DFT results

compound  space group  case  experiment  method  remark  volume [Å³ per atom]
In2TeS  Ima2  uniaxial strain ε = +1% along [100]  -  MACE-MPA-0 (machine-learned potential)  doubtful: it relaxed to a cell whose proportions differ from the given one's by over 8%  32
Zr2CN  R-3m  -1.5% uniaxial strain along [11-20]  -  GGA-PBEsol  -  12
Al2PSb  R3m  -  -  PET-OMat-S (machine-learned potential)  -  25
zinc-blende gallium monophosphide  -  -  volume = 20.24 Å³/atom (diffraction)  GGA-PBEsol  -  20